Calculated properties

- Hf₃TaC₄ (R3̄m): DFT-PBEsol computed band gap 0.00 eV
- HfTaN (Pmn2₁), Pmn21-ordered, unlike-pair fraction 50%: MACE-MPA-0 (machine-learned potential) volume 14.4 Å³/atom
- TaRu₃ (Pm3̄m): LAK density of states within about 0.2 eV of the Fermi level 1.099 states/eV per atom, mean Fermi velocity 4.848 10⁵ m/s
- Cs₄SnPI₃ (P6̄m2), uniaxially strained by +0.5% along [0001]: DFT-PBE mean transverse strain -0.163 %
- Y2ScInN4 (Pmmm), +2.25% shear strain between [100] and [010]: DFT-PBE mean distance to the nearest neighbour 2.356 Å, shortest distance from In to its first shell of neighbours 2.378 Å, longest distance from In to its first shell of neighbours 2.471 Å
- KCaZrTaO₆ (F4̄3m): RPBE electron effective mass 0.48 m_e
- Ni₂CoPtAl₄ (P4/mmm): MACE-MPA-0 (machine-learned potential) bulk modulus 184 GPa
- wolframite-type NiWO₄, (001) biaxial strain, ε = +0.75%: DFT (r2SCAN) magnetic moment 0.33 μB/atom
- In₃GaAl₂Sb₆ (P4̄m2): DFT-PBEsol lattice constant a 4.488 Å, lattice constant c 18.89 Å, density 5.230 g/cm³, mean distance to the nearest neighbour 2.712 Å, shortest distance from Sb to its first shell of neighbours 2.678 Å, longest distance from Sb to its first shell of neighbours 2.804 Å
- KCrSe2 (R-3m): DFT (LDA) computed band gap 0.70 eV
- α-NiS (P63/mmc): DFT (r2SCAN) volume 13.1 Å³/atom [expt.: volume 13.60 Å³/atom (diffraction)]
- Ge2SeTe (R-3m): DFT-PBE elastic constant C33 90.96 GPa, elastic constant C44 59.43 GPa, Poisson's ratio (Hill average) 0.185, longitudinal speed of sound in a polycrystal 4.329 km/s, transverse speed of sound in a polycrystal 2.691 km/s, elastic Debye temperature 303.2 K
- CoNi₄Si₁₀ (I4/mmm), (001) biaxial strain, ε = +1%: r²SCAN+rVV10 density of states within about 0.4 eV of the Fermi level 0.193 states/eV per atom, energy relative to the unstrained cell 1.473 meV/atom, mean in-plane stress, positive in tension 2.114 GPa
- MgCdSe2 (Pmn21): PET-OMat-S (machine-learned potential) energy relative to the I-42d order 0.508 meV/atom
- Sr₃Mg₃N₄ (P2/m), lattice fixed to that of Ca₃Mg₃N₄: DFT-PBE shear modulus (Hill average) 29.75 GPa, Young's modulus (Hill average) 82.01 GPa, Poisson's ratio (Hill average) 0.378, longitudinal speed of sound in a polycrystal 6.141 km/s, transverse speed of sound in a polycrystal 2.719 km/s, elastic Debye temperature 361.3 K
- Hf2Zr5N7 (C2/m), C2/m order with 38% unlike pairs: DFT-PBE formation energy -1.95 eV/atom
- Mg₂ZnO₃ (C2/m): PBE+D3(BJ) hole mass (harmonic mean over directions) 1.419 m_e
- Al₂Sc₃N₅ (Immm): PET-OMAD-S (machine-learned potential) formation energy -1.74 eV/atom
- B₂NP (Cmm2), at p = 4.5 GPa: PBE+D3(BJ) longest distance from P to its first shell of neighbours 1.843 Å, change in volume -10.94 %
- ZrTi₃O₈ (C222): GFN1-xTB (tight binding) volume 10.8 Å³/atom
- PbSiGe₂ (Cm), P1-ordered, unlike-pair fraction 50%: PET-OMat-S (machine-learned potential) volume 27.3 Å³/atom
- AlN (P6₃/mmc): DFT-PBEsol electron effective mass 0.44 m_e
- HfZrS₂Se₂ (C2), C2-ordered, unlike-pair fraction 50%: DFT (r2SCAN) formation energy -1.35 eV/atom
- Al₃Ta₃N₈ (P6̄), at p = 15 GPa: HSE06@PBE computed smallest direct gap 2.862 eV